Calculated properties

PBEsol gives Ti5Ge3 (space group P63/mcm) (-2% uniaxial strain along [1-100]) an average volume per atom of 16 Å³/atom. When unstrained Ti5Ge3 (P63/mcm) is measured, the volume is 16.06 Å³/atom (diffraction). PBEsol gives InAlPAs (space group Pmm2, No. 25) (remark: doubtful) a low-frequency dielectric constant of 13. PBEsol gives rock-salt zirconium mononitride (+1% [001] uniaxial strain) a theoretical density of 7.363 g/cc, an average nearest-neighbor distance ⟨dNN⟩ of 2.272 Å, a minimum first-shell distance around Zr of 2.272 Å, a distance from Zr to its farthest first-shell neighbor of 2.299 Å and an average transverse strain of -0.163 %. Experimentally, unstrained ZrN (Fm-3m) has a density of 7.35 g/cm³ (theoretical full density). SevenNet-l3i5 (machine-learned potential) predicts that Gd2SeO (space group R-3m, No. 166) has a frequency of the lowest Γ-point optical mode (negative values denote imaginary frequencies) of 104.6 cm-1. PBE predicts that YAl3N4 (space group Cmmm, No. 65) ((001) plane strained biaxially by -1.5%) has a computed smallest direct gap of 1.677 eV. PBE gives W4Mo3N7 (space group P-6m2) (+1.2% biaxial strain in the (11-20) plane) a density of electronic states g(E) within roughly 0.4 eV on either side of the Fermi level of 0.566 states/eV per atom. PET-OMAD-S (machine-learned potential) gives W2PtSi3 (space group Cm, No. 8) a compression modulus of 225 GPa. PET-OMAD-S (machine-learned potential) predicts that zinc-blende cadmium sulphide (+3% strain along [001], no Poisson relaxation) has a total energy per atom referenced to zero strain of 5.024 meV atom⁻¹ and a uniaxial stress (tension positive) of 2.134 GPa.